First-principles data

The (10-10) surface of Mg2MnPd3 (P-3m1) (7.6 Å film) was studied in PBEsol (remark: not the ground state; doubtful: the result may have an error that comes from the set-up or the analysis), where its maximum site-projected spin moment equals 4.149 μ_B.
Within HSE06, half-Heusler TbPtSb is found to have a maximum site-projected spin moment of 6.032 μ_B.
Within LDA, Hf_{Cu} in chalcopyrite copper gallium sulfide (I-42d) (sublattice concentration 1/8) is found to have a maximum site-projected spin moment of 0.334 μ_B.
Within r²SCAN+D3(BJ), a two-dimensional (2D) nanosheet of neptunium triiodide (NpI3) (Cmcm) (2L) is found to have a maximum site-projected spin moment of 3.867 μ_B.
Within r2SCAN, GdTlSe2 (R-3m) is found to have a maximum site-projected spin moment of 6.772 μ_B.
Within PBEsol, AgCrTiS4 (I2_12_12_1) (remark: doubtful: the moment doesn't fit the electron count, so bands are partly filled on this k-mesh) is found to have a maximum site-projected spin moment of 2.671 μ_B.
Within PBEsol, V_{Y}⁰ (site 4 of 4) in Y4Sc3InN8 (R3m) (48-atom supercell) is found to have a maximum site-projected spin moment of 0.155 μ_B.
BiMnSe3 (P21/m) was studied in HISS, where its maximum site-projected spin moment equals 4.066 μ_B.
Within PBEsol, Al_{Nb}⁰ in Nb6MnAl (Pm-3) (32-atom supercell) (remark: doubtful) is found to have a maximum site-projected spin moment of 0.261 μ_B.
A two-dimensional (2D) nanosheet of gadolinium tritelluride (GdTe3) (Cmcm) (1 monolayer) was studied in HSE03, where its maximum site-projected spin moment equals 7.098 μ_B.
lanthanum ferrite (LaFeO3) (Imma) was studied in HSE06, where its maximum site-projected spin moment equals 4.187 μ_B. Experimentally, LaFeO3 (Pnma) has an ordered moment of 4.65 μB (for Fe, 43 K, neutron powder diffraction).
Within TASK, NaSrCuF6 (P312) is found to have a maximum site-projected spin moment of 1.164 μ_B.